compound; symmetry; case; method; remark; net magnetic moment μ [μB per atom]; expt.
FeSi; Fm-3m; -; HSE06; not the ground state; 1.45; FeSi (phase not stated): saturation moment per atom = 0.1 μB (5 K, disordered alloy, per Fe atom, magnetisation measurements)
Co2NiCu2; P3m1, No. 156; -; r2SCAN; -; 0.85; -
RuCoPtIr; P4mm, No. 99; cell parameters taken from RuCoPtNi; WC; doubtful; 0.33; -
CsCl-type NiMn; -; at 10 GPa; PBEsol; -; 2.13; -
MnI2; C2/m; +1.6% uniaxial strain along [010]; rev-vdW-DF2; -; 0.00; -
Li4TaRh3O8; R-3m; -; LAK; -; 0.12; -
AgCuCr2O4; C2/m, No. 12; under +4.5% shear between [100] and [010]; LDA; -; 0.75; -
Sr3LaVO6; C2/c, No. 15; -; PBE+U; -; 0.18; -
MnCo6Pt; P4/mmm; +0.75% biaxial strain in the (100) plane; PBE; -; 1.32; -
manganese diselenide; Pa-3, No. 205; -; HSE06; -; 0.34; MnSe2 (P-3m1): saturation moment per atom = 1.3 μB (monolayer, film, approximate, MBE-grown on GaSe-seeded GaAs)
YV2SbO6; R3, No. 146; -; r2SCAN; -; 0.00; -
TiCoCu2; Pmmm, No. 47; -; WC; -; 0.09; -
nickel titanium trioxide; R3c, No. 161; -; WC; -; 0.00; NiTiO3 (R-3): saturation moment per atom = 0.446 μB (in a saturating field, 1.5 K, pulsed-field magnetisation)
TiCo2; P63/mmc; -; WC; -; 0.21; -
ordered VS0.25Se1.75; P3m1, No. 156; -; PBE+D3(BJ); -; 0.27; -
Fe2RhCo; P4/mmm; +1.12% shear strain between [100] and [001]; vdW-DF-C09; -; 2.13; -